Calculated properties

When rhombohedral Ti₄NbN₅ (space group R3̄m) is calculated with GFN1-xTB (tight binding), the average volume per atom is 8.6 A^3/atom.

When rhombohedral AgCuCl₂ (space group R3̄m) is calculated with GGA-PBEsol, the average volume per atom is 17.8 A^3/atom.

We ran GW (G0W0 from PBEsol) on trigonal AlBN₂ (space group P3m1) (-0.8% biaxial strain in the (0001) plane) and found that its computed min. direct gap is 6.697 eV.

We ran GGA-PBEsol on tetragonal BaPbHf₂O₆ (space group P4/mmm) (+1.5% biaxial strain in the (110) plane) and found that its length of lattice vector a is 4.141 Å, its c is 8.383 Å, its calculated density is 9.216 g/cm³, its mean NN distance is 2.239 Å, its minimum first-shell coordination distance d_min of Pb is 2.890 Å and its maximum first-shell Pb–neighbour separation r_max is 2.966 Å.

We ran GGA-PBE on tetragonal SiO₂ (space group I4/mmm) (+0.5% biaxial strain in the (001) plane) and found that its average volume per atom is 18.2 A^3/atom. Experimentally, unstrained SiO2 (P3221) has a volume of 12.55 Å³/atom (diffraction).

We ran PET-OMAD-S (machine-learned potential) on fluorite-type CoSi₂ (space group Fm3̄m) and found that its incompressibility is 194 GPa. When CoSi2 (Fm-3m) is measured, the bulk modulus is 158 GPa (298 K, 660 Å film on Si(100), from fitted C11 and C12, Brillouin scattering).

When orthorhombic HfSi₂O₆ (space group C222) (-2.4% biaxial strain in the (100) plane, other dimensions held) is calculated with GGA-PBE, the mean NN distance is 1.657 Å, the minimum first-shell coordination distance d_min of Hf is 1.936 Å and the maximum first-shell Hf–neighbour separation r_max is 1.936 Å.

When trigonal InAl₂Sb₃ (space group P3m1) (+1% uniaxial strain along [1-100]) is calculated with PBE0, the computed min. direct gap is 1.683 eV.

When trigonal Ge₃PbC₄ (space group P3m1) is calculated with GFN1-xTB (tight binding) (remark: doubtful: it relaxed to a cell whose proportions differ from the given one's by over 8%), the average volume per atom is 17.7 A^3/atom.

When orthorhombic Au₃Pb (space group Pmmn) is calculated with PET-MAD-S 1.6 (machine-learned potential), the arithmetic mean of the Voigt and Reuss shear moduli is 12.22 GPa, the Hill-averaged Young's modulus is 34.55 GPa, the ν_H is 0.414, the longitudinal acoustic velocity (polycrystalline average) is 2.323 km/s, the aggregate shear-wave velocity V_S is 0.892 km/s and the Debye temperature from elastic constants is 108.2 K.

We ran SevenNet-l3i5+D3(BJ) (machine-learned potential) on hexagonal ordered W₀.₅Mo₀.₅Se₂ (space group P6̄m2) (+2% biaxial strain in the (0001) plane, other dimensions held) and found that its E(ε) − E(0) is 10.47 meV per atom and its direction-averaged in-plane stress σ_ip (positive for tension) is 4.049 GPa.

When orthorhombic Fe₉Pt₂Ge (space group Cmmm) (-1.5% uniaxial strain along [100], other dimensions held) is calculated with PET-OMat-S (machine-learned potential), the E(ε) − E(0) is 2.039 meV per atom and the uniaxial normal stress (compression negative) is -3.541 GPa.

We ran r2SCAN+rVV10 on tetragonal TiSiO₄ (space group I4₁md) and found that its computed VBM–CBM gap is 2.07 eV.

When monoclinic NbWMo₂ (space group P2/m) (+2% biaxial strain in the (001) plane, other dimensions held) is calculated with PET-OMat-S (machine-learned potential), the E(ε) − E(0) is 21.24 meV per atom and the direction-averaged in-plane stress σ_ip (positive for tension) is 9.870 GPa.

We ran r²SCAN on cubic perovskite BaGeO₃ (space group Pm3̄m) (at 4 GPa) (remark: doubtful: the gap is so narrow that the bands may be crossed or inverted) and found that its computed min. direct gap is 0.322 eV.

When tetragonal Al₂GaAs₃ (space group I4̄m2) (+3% biaxial strain in the (110) plane, other dimensions held) is calculated with DFT-LDA, the electron band mass is 0.06 m_e.

When B2 FeAl (+2% uniaxial strain along [001]) is calculated with EAM (force field), the average volume per atom is 13.5 A^3/atom. As measured, unstrained FeAl (Pm-3m) has a volume of 12.32 Å³/atom (diffraction).

When α-CsReO₄ (space group I4₁/amd) is calculated with GGA-PBEsol, the computed min. direct gap is 4.163 eV.

We ran rigid-ion Morse (force field) on BaCaZr2O6 (space group Pmm2) and found that its average volume per atom is 14.5 A^3/atom.

When monoclinic Al₅Co₂MnPtNi (space group Pm) is calculated with SevenNet-l3i5 (machine-learned potential), the average volume per atom is 12.6 A^3/atom.

When monoclinic WMoS₃Se (space group Cm) (-3% biaxial strain in the (100) plane, other dimensions held) is calculated with GFN1-xTB (tight binding), the hole effective mass (harmonic mean over directions) is 1.674 m_e.

When hexagonal ordered Si₀.₅Sn₀.₅ (space group P6̄m2) is calculated with GGA-PBEsol, the calculated density is 4.536 g/cm³, the mean NN distance is 2.535 Å, the length of lattice vector a is 4.229 Å, the c is 13.88 Å and the average distance from the Sn site to its 4 nearest neighbors is 2.623 Å.

We ran r²SCAN on WTiO4 (space group Cmmm) (+1% biaxial strain in the (010) plane) and found that its maximum first-shell O–neighbour separation r_max is 2.020 Å and its (010) out-of-plane strain is -0.441 %.

We ran GGA-PBEsol on rhombohedral GaAl₄PAs₄ (space group R3m) (-1% biaxial strain in the (0001) plane) and found that its computed min. direct gap is 1.277 eV.